1. rhombohedral Bi2Se2Te [#160]: r²SCAN+D3(BJ) computed band gap 0.6 eV; vs measured: Bi2Se2Te (alloy, R-3m): band gap 0.25 eV (ARPES at 10-80 K)
2. hexagonal CoV(10-10) surface [#194], 4.1 Å film: GGA-PBEsol computed band gap 0.0 eV